LaPd2As2 in I4/mmm, no. 139
functional: DFT-HSE06
formation energy from the elements: -1.1 eV atom⁻¹

bixbyite In2O3 in Ia-3
functional: PBE+D3
remark: of the electrons alone, at long wavelengths
refractive index n: 2.22
birefringence δ: 0.000
measured: refractive index = 1.95 (at 1250 nm)

KClO4 (perchlorate of potash) in Pnma, no. 62, r2SCAN-D4 optimized structure
functional: DFT-r2SCAN
ε∞: 2.22

LiF (lithium fluoride) in Fm-3m, no. 225
functional: rev-vdW-DF2
compression modulus: 70 GPa
measured: bulk modulus = 69.6 GPa

orthorhombic ZnSb in Pbca
functional: rev-vdW-DF2
modulus of elasticity in shear (isotropic): 29.0 GPa
polycrystalline Young's modulus E: 72.6 GPa
Poisson coefficient ν in the isotropic approximation: 0.252
stiffness matrix element C11: 80.6 GPa
stiffness matrix element C12: 29.8 GPa
stiffness matrix element C13: 30.1 GPa
measured: shear modulus = 32.2 GPa (at 300 K, from ultrasonic elastic constants), Young's modulus = 80.6 GPa (single crystal, 300 K, Hill average of ultrasonic elastic constants), Poisson's ratio = 0.253 (single crystal, 300 K, Hill average of ultrasonic elastic constants)

hcp elemental ruthenium in P63/mmc, no. 194
functional: LAK
stiffness matrix element C33: 605 GPa
stiffness matrix element C44: 172 GPa
stiffness matrix element C66: 181 GPa
measured: C33 = 624 GPa (hcp, 300 K), C44 = 181 GPa, C66 = 187.4 GPa (hexagonal, single crystal, 298 K)

Fe2Ge3 in P-4c2
functional: MS2
net spin moment: 0.0 μB/atom

rock-salt strontium monoxide
functional: AM05
lattice parameter along the a axis: 5.142 angstrom
measured: a = 5.16 Å (rocksalt, 298 K)

ScAlO3 perovskite in Pnma
functional: r2SCANh
stiffness matrix element C33: 424 GPa
stiffness matrix element C44: 130 GPa
stiffness matrix element C66: 173 GPa

Ba2YInSe5 in Cmc21, no. 36
functional: optB86b-vdW
mean atomic volume: 30 Å³ per atom
measured: volume = 29.37 Å³/atom (153 K, diffraction)

argyrodite-type Ag7AsS6
functional: LAK
computed Eg: 1.1 eV

CaTe2O5 in P21/c, no. 14
functional: DFT (LDA)
mean atomic volume: 16 Å³ per atom
measured: volume = 16.87 Å³/atom (293 K, diffraction)

rock-salt LiCl in Fm-3m, on the r2SCAN structure
functional: r2SCAN with independent particles and HSE06's gap, at 589 nm
refractive index n: 1.73
birefringence δ: 0.000
measured: refractive index = 1.662 (at 589 nm, 298 K)

wolframite-type ferrous tungstate
functional: MS2
lattice parameter along the a axis: 4.428 angstrom
unit cell dimension b: 5.591 angstrom
c-axis length: 4.869 angstrom
unit-cell angle β: 88.90 deg
measured: a = 4.742, b = 5.722, c = 4.971 Å (synchrotron powder XRD, on the paper's own axes)

erbium ferrite orthoferrite
functional: PBE+D3
mean atomic volume: 11 Å³ per atom
measured: volume = 11.15 Å³/atom (diffraction)

TmZn in Pm-3m, no. 221
functional: vdW-DF-cx
stiffness matrix element C33: 101 GPa
stiffness matrix element C44: 50.9 GPa
stiffness matrix element C66: 50.9 GPa
measured: C44 = 52.2 GPa (300 K)

Mo2N in I41/amd
functional: PBE+D3
formation energy from the elements: -0.3 eV atom⁻¹
measured: formation enthalpy = -69.61 kJ/mol (powder, 298 K, combustion calorimetry)

L12 Fe3Pt in Pm-3m, no. 221
functional: revTPSS
mean atomic volume: 13 Å³ per atom
measured: volume = 12.97 Å³/atom (diffraction)

rhombohedral bismuth(III) iodide in R-3, no. 148, structure from r2SCAN with the rVV10 vdW correction
functional: LC-ωPBE
computed Eg: 7.3 eV
measured: band gap = 1.73 eV

La3S4 in I-43d
functional: optB88-vdW
mean atomic volume: 24 Å³ per atom
measured: volume = 23.52 Å³/atom (diffraction)

Co3O4 (cobaltosic oxide) in Fd-3m, no. 227
functional: DFT-r2SCAN
modulus of elasticity in shear (isotropic): 89.5 GPa
polycrystalline Young's modulus E: 238 GPa
Poisson coefficient ν in the isotropic approximation: 0.328
stiffness matrix element C11: 318 GPa
stiffness matrix element C12: 186 GPa
stiffness matrix element C13: 186 GPa
measured: shear modulus = 83.7 GPa (polycrystal, 295 K, resonant ultrasound spectroscopy), Young's modulus = 219 GPa (polycrystal, 295 K, resonant ultrasound spectroscopy), Poisson's ratio = 0.308 (polycrystal, 295 K, resonant ultrasound spectroscopy)

orthorhombic holmium orthocobaltite
functional: revPBE
mean atomic volume: 11 Å³ per atom
measured: volume = 10.27 Å³/atom (diffraction)

D024 ZrPd3 in P63/mmc, no. 194
functional: r2SCANh
formation energy from the elements: -0.9 eV atom⁻¹
measured: formation enthalpy = -0.875 eV per atom

LuCoC2 in Amm2, no. 38
functional: r2SCAN+rVV10
cohesive energy E_coh: 6.65 eV atom⁻¹